LaFe2P2 (space group I4/mmm) by r2SCAN meta-GGA → largest on-site spin moment (sphere-integrated) 2.34 μ_B
V6GaAl5 (space group Immm) by r2SCAN meta-GGA → largest on-site spin moment (sphere-integrated) 1.54 μ_B
BaLaGe (space group P4/nmm) by r2SCAN meta-GGA → largest on-site spin moment (sphere-integrated) 0.26 μ_B
CoCl2·2H2O (space group C2/m) by r2SCAN+U+rVV10 → largest on-site spin moment (sphere-integrated) 2.58 μ_B [expt.: ordered moment = 3.3 μB (single crystal, for Co, neutron diffraction)]
KCrTeO6 (space group P312) by r2SCAN meta-GGA → largest on-site spin moment (sphere-integrated) 0.94 μ_B
Zr2Mn3Fe (space group C2) by r2SCAN meta-GGA → largest on-site spin moment (sphere-integrated) 3.11 μ_B
V3S5 (space group P1) by r2SCAN meta-GGA → largest on-site spin moment (sphere-integrated) 1.86 μ_B
BaCaMnF7 (space group P2_1/c) by r2SCAN+U → largest on-site spin moment (sphere-integrated) 3.26 μ_B, energy by which the best altermagnetic configuration is favored over the best non-altermagnetic one 0.0 meV per magnetic atom